[r2SCAN+rVV10] rocksalt ScN (#225): volume = 11 Å³/atom; vs experimental value: volume = 10.94 Å³/atom (diffraction)